Computed values

DFT-r2SCAN gives 9R-zinc sulphide an average volume per atom of 19.6 A^3/atom. As measured, ZnS (16-layer polytype, P63mc) has a volume of 19.78 Å³/atom (diffraction). DFT-r2SCAN predicts that intermetallic ZrTiV2Pd12 (I4/mmm) has a total magnetic moment per atom of 0.19 Bohr magnetons per atom.